Simulation summary

scheelite-type scandium orthovanadate in I4₁/a, No. 88, +1.5% (001) biaxial strain, out-of-plane dimension fixed
functional: r²SCAN+D3(BJ)
calculated direct band gap: 2.753 eV
measured: unstrained ScVO4 (I41/amd): optical gap 3.49 eV (77 K, lowest band of the luminescence excitation spectrum)

Si₂SeS₂ in Cc, No. 9
functional: N12
calculated direct band gap: 2.221 eV

1T-vanadium(IV) sulfide
functional: LDA (VWN)
density of states within about 0.2 eV of the Fermi energy: 0.848 states/eV per atom
mean Fermi speed: 2.655 10⁵ m/s
maximum local spin moment: 0.000 Bohr magnetons

MgZn₂S₂Se in P3m1, No. 156
functional: DFT-PBEsol
volume: 21.4 Å³ per atom

Cs₂Mg₂SnTe₄ in C2/m, No. 12
functional: DFT-HSE06
compression modulus: 19 GPa

platinum manganese in Pmma, No. 51
functional: r²SCAN+rVV10
density of states within about 0.4 eV of the Fermi energy: 0.373 states/eV per atom
maximum local spin moment: 4.128 Bohr magnetons
measured: MnPt (P4/mmm): ordered moment 4.3 μB (for Mn, atomically ordered)

zinc-blende strontium monoxide in F4̄3m, No. 216
functional: DFT-r2SCAN
static dielectric constant κ: 6.8
measured: SrO (Fm-3m): static permittivity 13

YCu₂As₂ in P3̄m1, No. 164
functional: DFT-r2SCAN
ΔEf: -0.73 eV/atom

La₄Ru₄SiGe₃ in I4mm, No. 107
functional: PET-OMAD-S (machine-learned potential)
volume: 21.4 Å³ per atom

LaInS2 in R-3m
functional: optB88-vdW
C13: 28.77 GPa
C33: 62.93 GPa
C44: 21.06 GPa
isotropic Poisson ratio (VRH): 0.285
longitudinal wave velocity of the polycrystalline aggregate: 3.937 km/s
polycrystalline transverse sound velocity: 2.158 km/s

YScN₂ in R3m, No. 160
functional: DFT-PBEsol
ΔEf: -1.90 eV/atom

Al3P2Sb in I-4m2, +1% uniaxial strain along [001]
functional: PET-MAD-S 1.6+D3(BJ) (machine-learned potential)
volume: 23.0 Å³ per atom

Ba₂CaSnSe₄ in P2/m, No. 10
functional: DFT-r2SCAN
relative permittivity εr (electronic contribution, averaged over directions): 6.566
static refractive index n(0) averaged over directions: 2.562

LaCuAs₂ in R3̄m, No. 166
functional: DFT-HSE06
remark: doubtful: it includes the strain energy of another functional's geometry
ΔEf: -0.63 eV/atom

CsNaMg₂Bi₂ in P4mm, No. 99
functional: DFT-PBEsol
C33: 20.58 GPa
C44: 2.93 GPa

Cd₉InSb₂ in P3̄m1, No. 164
functional: SOGGA11
density of states within about 0.4 eV of the Fermi energy: 0.355 states/eV per atom

SrNa2SiSSe3 in Cm
functional: DFT-r2SCAN
calculated band gap: 2.80 eV

GaAlO₃ in Pmn2₁, No. 31
functional: DFT-PBEsol
calculated band gap: 2.50 eV
measured: GaAlO3 (alloy, R-3c): band gap 6.45 eV (film, XPS energy-loss onset)

Ga₆N₂P₃As in P3m1, No. 156
functional: DFT-PBEsol
remark: without LO-TO splitting
highest Γ-point phonon frequency: 600 1/cm

Sc₂H₂O₂SeS in Pm, No. 6
functional: DFT (LDA)
electron effective mass m*: 1.87 m_0

CdSnAsSb in R3m, No. 160, +1.5% strain applied along the [0001] axis
functional: DFT-HSE06
calculated band gap: 0.00 eV

NbRhPtPd in I4̄m2, No. 119, using the NbRhPtCu cell parameters
functional: DFT (LDA)
density of states within about 0.2 eV of the Fermi energy: 0.643 states/eV per atom
mean Fermi speed: 3.769 10⁵ m/s

BaCaZnBi₂ in Cmc2₁, No. 36, +1.5% isotropic strain within the (001) plane
functional: PET-OMAD-S+D3(BJ) (machine-learned potential)
min. optical phonon freq. at Γ (imag. as negative): 38.89 1/cm

Sc3GaN4 in Cmmm, -1.5% biaxial strain in the (010) plane
functional: SOGGA
elastic strain energy: 6.812 meV per atom
average of the two in-plane principal stresses (tension taken as positive): -6.903 GPa

Ba2ZrPdO6 in Fm-3m
functional: BEEF-vdW
remark: doubtful
electron effective mass m*: 0.37 m_0

Sc₂OSeF₂ in R3̄m, No. 166, using the Lu₂OSeF₂ cell parameters
functional: DFT-HSE06
calculated direct band gap: 2.676 eV

Ca2Pd2Zn in Immm
functional: PET-OMAD-S (machine-learned potential)
ΔEf: -0.67 eV/atom

NiPt5Fe2 in I4/mmm, -3.6% biaxial strain in the (001) plane, other dimensions held
functional: MACE-MPA-0 (machine-learned potential)
min. optical phonon freq. at Γ (imag. as negative): 69.68 1/cm

GeBi2Te4 in R3m
functional: DFT (LDA)
volume: 31.6 Å³ per atom
measured: GeBi2Te4 (R-3m): volume 29.61 Å³/atom (diffraction)

C16 Zr2Ni in I4/mcm, +2.25% uniaxial strain along [110]
functional: DFT-HSE06
calculated band gap: 0.00 eV
measured: unstrained Zr2Ni (I4/mcm): band gap 0 eV (a metal, no gap)

SrLaAgCu in F4̄3m, No. 216
functional: DFT-PBEsol
compression modulus: 48 GPa

Ag₂InGaTe₄ in I4̄, No. 82, at 8 GPa
functional: r²SCAN+SOC
calculated band gap: 0.90 eV
measured: AgGa0.5In0.5Te2 (alloy, I-42d): band gap 1.14 eV (film, optical absorption)